Simulation summary

monoclinic Bi<sub>4</sub>Te<sub>3</sub> in C2/m / PET-OMat-S+D3(BJ) (machine-learned potential) / volume 34 A^3/atom [experiment: Bi4Te3 (R-3m): volume = 34.22 Å³/atom (diffraction)]
Pd2Ni6N in Fm-3m, (111) surface, 4.2 Å film / DFT (r2SCAN) (remark: doubtful) / density of states within about 0.2 eV of the Fermi energy 1.342 states/eV per atom
tetragonal FeTi<sub>4</sub>Zn(110) surface in P4/mmm, 10.4 Å thick layer / DFT (PBEsol) / work function φ 4.2 eV
monoclinic S<sub>8</sub>Ta<sub>5</sub> in C2/m / DFT (PBEsol) / density of states within about 0.4 eV of the Fermi energy 0.549 states/eV per atom
trigonal HgS<sub>5</sub>SeZn<sub>5</sub> in P3m1, P<sub>S</sub> center (site 5 of 5), sublattice concentration 1/20 / hybrid DFT (HSE06) / computed largest energy gap near the Fermi level 1.980 eV / computed E<sub>gap</sub> (HOMO-LUMO) 0.000 eV
Ti5PdSb2 in I4/mcm / SG4 / density of states within about 0.4 eV of the Fermi energy 1.231 states/eV per atom
hexagonal Al<sub>6</sub>FeGa<sub>2</sub>(10-10) surface in P-62m, 12.1 Å thick layer / WC (remark: doubtful: it includes the strain energy of another functional's geometry) / surface energy σ 1.0 J m-2
tetragonal Co<sub>2</sub>GaY<sub>2</sub> in P4/mbm / DFT (PBEsol) / ΔH<sub>f</sub> -0.3 eV per atom
InGaAsSb in Pmn21, neutral As vacancy, 32-atom cell / DFT (r2SCAN) / mean outward relaxation of the nearest neighbours around the defect -0.545 Å / maximum host-atom displacement 2.670 Å
SrSc4Ni5 in P4/mmm, (110) surface, 6.8 Å film / DFT (r2SCAN) / density of states within about 0.2 eV of the Fermi energy 0.625 states/eV per atom
SrRh6As4 in P-6m2, Sn substituting for As (9-fold site), 1 in 12 / SevenNet-0 (machine-learned potential) / substitution energy E<sub>sub</sub> 0.1 eV
orthorhombic ordered Mg<sub>0.5</sub>Zn<sub>0.5</sub>S(001) surface in Pnma, 20.6 Å thick layer / hybrid DFT (HSE06) / ionization energy 6.3 eV
rhombohedral Bi<sub>2</sub>S<sub>4</sub>Sr<sub>3</sub>Te<sub>2</sub> in R-3m, neutral Bi<sub>Te</sub> center, pure-element reservoirs, 33-atom supercell / HSE06+D3(BJ) (remark: doubtful: it includes the strain energy of another functional's geometry) / energy of formation 1.5 eV
monoclinic AgBiSn<sub>2</sub> in P2<sub>1</sub>/m / v2-sregTM / density of states within about 0.4 eV of the Fermi energy 0.451 states/eV per atom
orthorhombic AgBaS<sub>2</sub>ScSe in Cmcm, Co<sub>Ag</sub> center, sublattice concentration 1/6 / vdW-DF2 / computed E<sub>gap</sub> (HOMO-LUMO) 0.162 eV
Ba2RuN2 in I4/mmm, neutral Ru vacancy, 25-atom cell / DFT (PBEsol) / computed E<sub>gap</sub> (HOMO-LUMO) 0.000 eV
rhombohedral AlBaPdZn(11-20) surface in R3m, 10.9 Å thick layer / DFT (LDA) (remark: doubtful: it includes the strain energy of another functional's geometry) / surface energy σ 1.0 J m-2
InGa3P2Sb2 in C2 / HLE16 / computed bandgap 0.6 eV
Sc5SnTe5 in C2/m / MACE-MPA-0 (machine-learned potential) / volume 28 A^3/atom
cubic SnTi<sub>3</sub> in Pm-3m, Hf<sub>Sn</sub> center, sublattice concentration 1/8 / r2SCAN+SOC / substitution energy E<sub>sub</sub> 1.5 eV
Pt4CuAl3 in Fmmm / DFT (r2SCAN) / volume 14 A^3/atom
tetragonal Ga<sub>4</sub>V<sub>2</sub>Zr in I4/mmm / r2SCAN-L / volume 15 A^3/atom
monoclinic Ge<sub>2</sub>O<sub>5</sub>Sr in C2/c, Rb<sub>Sr</sub> center, sublattice concentration 1/4 / DFT (PBEsol) / total magnetic moment per cell 1 Bohr magnetons / maximum site-projected spin moment 0.268 Bohr magnetons
tetragonal Sr<sub>2</sub>SnO<sub>4</sub> (strontium orthostannate) in P4<sub>2</sub>/ncm, Bi<sub>Sn</sub> center, sublattice concentration 1/4 / DFT (r2SCAN) (remark: doubtful) / total magnetic moment per cell 0.375 Bohr magnetons / maximum site-projected spin moment 0.071 Bohr magnetons